Crystal & Space group & Case & Functional & Result & lab value \\
\hline
Al$_2$GaO$_6$Y & Cm & - & PBEsol & CBM effective mass 0.36 m_e & - \\
Co$_2$CrFeN$_4$ & Cm & -1.5% (001) biaxial strain & SCAN & calculated bandgap 0.00 eV & - \\
Al$_3$N$_2$P & P3m1 & - & PBEsol & elastic constant C$_{33}$ 320.4 GPa; elastic constant C$_{44}$ 47.33 GPa; free-carrier plasma energy averaged over all directions 3.017 eV; free-carrier plasma energy in the ab plane 3.255 eV; Drude plasma energy ħω_p along the c axis 2.474 eV; orientation-averaged ρλ product 32.33 10⁻¹⁶ Ω m² & - \\
As$_2$Ga$_3$Sb & Pm & - & MACE-MPA-0+D3(BJ) (machine-learned potential) & mean atomic volume 24.7 Å³/atom & - \\
Al$_3$GaN$_4$ & P-43m & +2% (001) biaxial strain & PBE & strain energy 6.801 meV atom⁻¹; mean in-plane stress σ$_∥$ (positive = tensile) 4.947 GPa & - \\
ThOTe & P4/nmm & - & PBEsol & lattice constant a 4.100 Å; unit cell dimension c 7.501 Å; density 9.893 g cm⁻³; average nearest-neighbour interatomic distance 2.693 Å & a = 4.118, c = 7.549 Å (PbFCl type), density = 9.72 g/cm³ (PbFCl type, X-ray density, X-ray diffraction) \\
bcc Zr & - & - & PBEsol & mean atomic volume 21.7 Å³/atom & volume = 23.72 Å³/atom (diffraction) \\
SnSiC2 & R3m & - & GLLB-SC & directional harmonic mean hole mass ⟨1/m$_h$*⟩⁻¹ 0.383 m_e & - \\
BaHf$_2$O$_6$Sr & Fm-3m & +1.6% (110) biaxial strain & PBE0@PBE & calculated minimum direct energy gap 5.975 eV & - \\
GeMnO$_2$ & C2/m & - & LDA & calculated bandgap 0.00 eV & - \\
Ba$_2$H$_3$NO$_6$ & P-62m & +2% [0001] uniaxial strain, lateral dimensions fixed & r2SCAN & strain energy 0.970 meV atom⁻¹; axial stress under uniaxial loading (tensile positive) 1.762 GPa & - \\
IrPt3Si4 & Pm & -2.4% biaxial strain in the (010) plane & r2SCAN & longest Ir bond length in the first coordination shell 2.928 Å; lattice strain Δd/d$_0$ of the (010) planes 2.704 % & - \\
Bi$_2$MnS$_4$ & - & nanosheet & HSE06 & highest spin magnetic moment among all atomic sites 4.479 Bohr magnetons & - \\
Ga3AlAs3Sb & Cm & +1.8% shear strain between [010] and [100] & HSE06@PBE & calculated minimum direct energy gap 1.060 eV & - \\
In$_2$Sb$_4$Te$_9$ & - & nanosheet & RPBE & E$_{vac}$ − E$_{CBM}$ 4.51 eV & - \\
O$_9$TeW$_2$ & Cmmm & - & PBE0@PBE & calculated minimum direct energy gap 3.677 eV & - \\